With PBEsol+DMFT, we obtain for Zr2NbAu (P4/mmm) a largest screened d-shell local moment in the paramagnetic phase of 0.163 μ_B, a maximum equal-time d-shell moment of 1.758 μ_B and a m*/m$_{band}$ of 1.049.
Calculations on ordered K$_{0.5}$Na$_{0.5}$MgSn$_{2}$O$_{5}$F (C2/m) with SevenNet-l3i5 (machine-learned potential) yield a minimum optical phonon frequency ω$_{min}$ at the Γ point (imaginary modes negative) of 35.85 1/cm.
Calculations on ordered W$_{0.75}$Mo$_{0.25}$S$_{1.25}$Se$_{0.75}$ (P3m1) (-0.8% strain applied along the [11$\bar{2}$0] axis) with rVV10 yield a computed energy band gap of 0.6 eV.
Calculations on LaAuO$_{3}$ (lanthanum gold oxide) (Ama2) with DFT (PBEsol) yield a V/N of 15 Å³ per atom. Experiment gives LaAuO3 (Pbcm) a volume of 15.02 Å³/atom (diffraction).
With MS0, we obtain for the Ti-Zr-Al compound Ti$_{2}$ZrAl$_{6}$ (P6/mmm) a density of electronic states g(E) within roughly 0.2 eV on either side of the Fermi level of 0.710 states/eV per atom.
With PET-OMat-S (machine-learned potential), we obtain for C1 Ge1 (P$\bar{6}$m2) an energy relative to the R3m phase of 1199 meV/atom.
Calculations on Al1 As1 C2 Mo4 (P$\bar{6}$m2) with BEEF-vdW yield a V/N of 14 Å³ per atom.
With EAM (force field), we obtain for the Ta-Ni compound Ta$_{3}$Ni$_{2}$ (I4/mmm) a V/N of 15 Å³ per atom.